Q: What does r²SCAN give for LaMgSnH [P-6m2, No. 187]?
A: The mean atomic volume is 21.3 Å³ per atom.

Task: estimate the r²SCAN+rVV10 result for BaZnPo2 [I4/mcm, No. 140].
Answer: mean atomic volume 33.4 Å³ per atom

Q: What does r²SCAN give for MgSiF6 [R-3, No. 148]?
A: The mean atomic volume is 11.2 Å³ per atom.

Q: What does r²SCAN+rVV10 give for Sc3MgN [Pm-3m, No. 221]?
A: The mean atomic volume is 18.3 Å³ per atom.

Q: What does r²SCAN give for Ca3Sn12(BO3)10 [P-1, No. 2]?
A: The mean atomic volume is 16.1 Å³ per atom.

Q: What does r²SCAN give for K2PdBr2F2 [Cmmm, No. 65]?
A: The mean atomic volume is 24.1 Å³ per atom.

Task: estimate the r²SCAN result for CaAgBi [Pnnm, No. 58].
Answer: mean atomic volume 27.0 Å³ per atom

Q: What does HSE06+D3 give for Hg2I3Cl [C2, No. 5]?
A: The mean atomic volume is 35.7 Å³ per atom.

Q: What does r²SCAN+rVV10 give for Ta4WTe2 [I4/mmm, No. 139]?
A: The mean atomic volume is 20.6 Å³ per atom.

Q: What does r²SCAN give for CuBe4As3 [Ibca, No. 73]?
A: The mean atomic volume is 14.6 Å³ per atom.

Task: estimate the r²SCAN+rVV10 result for Ba3Pt2Zn2As4 [P-3m1, No. 164].
Answer: mean atomic volume 24.8 Å³ per atom

Task: estimate the r²SCAN result for Li2PtH6 [Fm-3m].
Answer: mean atomic volume 8.3 Å³ per atom

Task: estimate the r²SCAN+rVV10 result for RbZn2Bi2 [I4/mmm].
Answer: mean atomic volume 29.8 Å³ per atom

Task: estimate the r²SCAN result for SnSb2Te [R-3m, No. 166].
Answer: mean atomic volume 30.6 Å³ per atom

Q: What does r²SCAN+rVV10 give for Li2HgSnTe4 [I-4, No. 82]?
A: The mean atomic volume is 32.6 Å³ per atom.

Q: What does r²SCAN give for PdCu2Cd [P4/mmm, No. 123]?
A: The mean atomic volume is 14.3 Å³ per atom.

Q: What does GGA-PBE give for LaYTe [I4/mmm, No. 139]?
A: The mean atomic volume is 30.5 Å³ per atom.

Q: What does r²SCAN+D4 give for Hg2IF3 [P3m1, No. 156]?
A: The mean atomic volume is 19.7 Å³ per atom.

Q: What does r²SCAN+rVV10 give for Ca2ZnTe [Fm-3m]?
A: The mean atomic volume is 26.8 Å³ per atom.

Task: estimate the r²SCAN+rVV10 result for RuAsTe [P2_1/c, No. 14].
Answer: mean atomic volume 19.7 Å³ per atom

Q: What does r²SCAN+rVV10 give for MgBe2Cl6 [C2, No. 5]?
A: The mean atomic volume is 21.0 Å³ per atom.

Task: estimate the r²SCAN result for MgPd2Hg [P4/mmm].
Answer: mean atomic volume 16.6 Å³ per atom

Q: What does r²SCAN give for Li2GeBr4 [Fmm2, No. 42]?
A: The mean atomic volume is 25.3 Å³ per atom.

Task: estimate the r²SCAN result for Cs2CaPbH6 [P4/mmm].
Answer: mean atomic volume 20.0 Å³ per atom

Task: estimate the GGA-PBEsol result for Cu3TiS4 [P-43m].
Answer: mean atomic volume 19.4 Å³ per atom

Task: estimate the B3LYP result for Nb5W [Cmmm, No. 65].
Answer: mean atomic volume 18.0 Å³ per atom

Q: What does r²SCAN give for RbY3Zn4Te2 [R3m]?
A: The mean atomic volume is 27.0 Å³ per atom.

Q: What does r²SCAN give for BaPdAl [P2_13, No. 198]?
A: The mean atomic volume is 27.8 Å³ per atom.

Task: estimate the r²SCAN result for RbB2F7 [P1, No. 1].
Answer: mean atomic volume 14.9 Å³ per atom

Task: estimate the r²SCAN+rVV10 result for PdBr2 [C2/m].
Answer: mean atomic volume 26.8 Å³ per atom
Experiment gives PdBr2 (C2/c) a volume of 27.39 Å³/atom (diffraction).

Q: What does r²SCAN give for CsCuO [Cmcm, No. 63]?
A: The mean atomic volume is 26.1 Å³ per atom.
Measurements on it find a volume of 25.60 Å³/atom (diffraction).

Q: What does r²SCAN give for LuAuSn [F-43m, No. 216]?
A: The mean atomic volume is 24.0 Å³ per atom.
Experiment gives it a volume of 23.58 Å³/atom (diffraction).